Computed values

formula, space group, system, functional, remark, atomic volume [Å^3/atom], experiment
PbHg₂ZnTe₄, I-4, -, MACE-MPA-0 (machine-learned potential), -, 38.3, -
pyrite-type ZnO₂, -, -, GGA-PBEsol, -, 9.6, -
CdHg₃Zn₃Te₇, R3m, under biaxial strain of -2.4% in the (0001) plane, Stillinger-Weber (force field), -, 30.5, -
KSc₂NbO₆, R3, -, MACE-MPA-0 (machine-learned potential), -, 13.3, -
Mn5CoSi6, Immm, -, GGA-PBEsol, not the ground state, 13.1, -
SnBi₄S₇, Cm, -4.5% axial strain in the [100] direction, HSE, -, 26.0, -
TlNO₂, P3₁21, under biaxial strain of -2.4% in the (0001) plane, r²SCAN, -, 15.9, -
c-BN, -, -, PET-OMat-S (machine-learned potential), -, 5.9, volume = 5.91 Å³/atom (diffraction)
ScSeCl, Pmmn, -, rev-vdW-DF2, -, 24.6, -
C₄H₁₀N₄O₂, P-1, at a pressure of 2 GPa, r²SCAN+rVV10, -, 7.4, "C4H10N4O2 (P-1) at ambient pressure: volume = 8.77 Å³/atom (295 K, diffraction)"
WCoCu, I4mm, -, r²SCAN, -, 12.5, -
CoPt₆Fe₅, Cmmm, -, SevenNet-0 (machine-learned potential), -, 13.8, -
monoclinic NbTe2, C2/m, +1.5% biaxial strain in the (010) plane, MACE-MPA-0 (machine-learned potential), -, 28.3, unstrained NbTe2 (C2/m): volume = 26.20 Å³/atom (diffraction)
La3Tl, Pm-3m, -, HSE, -, 33.0, volume = 32.39 Å³/atom (diffraction)
CaIrO₃, P6₃22, at a pressure of 2 GPa, r²SCAN, -, 13.3, "CaIrO3 (Cmcm) at ambient pressure: volume = 11.29 Å³/atom (2 K, diffraction)"
Hf₂TiIrO₈, C2/m, under biaxial strain of -4.5% in the (001) plane, r²SCAN, -, 11.2, -
MnScSb₂, P-3m1, -, HSE, -, 24.2, -
Sc2Ti2ReAl3, I-4m2, -, PET-OMat-S (machine-learned potential), -, 17.2, -
AgPd2Sn4, R-3m, -, r²SCAN, -, 22.1, -
Cr₃Ge, Fm-3m, under biaxial strain of +0.5% in the (111) plane, r²SCAN, -, 13.3, -
In₅Ga₂BN₈, P3m1, -, MACE-MPA-0 (machine-learned potential), -, 13.8, -
NbSe₂, P6₃/mmc, -3% axial strain in the [1-100] direction, rev-vdW-DF2, -, 21.1, unstrained NbSe2 (P-6m2): volume = 21.56 Å³/atom (diffraction)
CrCo3, I4/mmm, +0.5% biaxial strain in the (001) plane, MEAM (force field), -, 11.2, -
AuSe, I4/m, -, N12, -, 24.7, AuSe (C2/m): volume = 23.11 Å³/atom (diffraction)
MgB2GeO6, R-3, at 8 GPa, PET-MAD-S 1.6 (machine-learned potential), -, 8.3, -
GaSe, F-43m, -, r²SCAN, -, 28.4, GaSe (P63/mmc): volume = 24.13 Å³/atom (diffraction)
Li₄Sr₄As₃P, Pm, -, GGA-PBEsol, -, 22.2, -
BaYMn₄P₄, P4/mmm, -, GGA-PBEsol, -, 15.9, -
WFe₃Ni₄, I4/mmm, -, SevenNet-l3i5 (machine-learned potential), -, 11.7, -
Ni₃P₂, P4/mbm, at a pressure of 6 GPa, mBEEF, -, 11.1, -
C₁₈H₁₈Cl₂N₂O₂, P-1, under biaxial strain of -2% in the (010) plane, rVV10, -, 9.6, "unstrained C18H18Cl2N2O2 (P-1): volume = 10.47 Å³/atom (295 K, diffraction)"
La₃Ni₂S₆, I4/mmm, under biaxial strain of -2.4% in the (001) plane, HSE, -, 21.2, -